{"formula": "NaLiTiO3", "sg": "C2/m", "xc": "r2SCAN", "bulk modulus [GPa]": 116}
{"formula": "Yb7Pb3H2", "sg": "I4/mmm", "xc": "r2SCAN", "shear modulus [GPa]": 27.6, "Young's modulus [GPa]": 68}
{"formula": "LiAg3Ir2O6", "sg": "C2/m", "xc": "PBE", "volume [Å³/atom]": 13.1, "measured": "volume 12.60 Å³/atom (298 K, diffraction)"}
{"formula": "NaLiBa2F6", "sg": "P-3m1", "xc": "r2SCAN", "formation energy [eV/atom]": -3.66}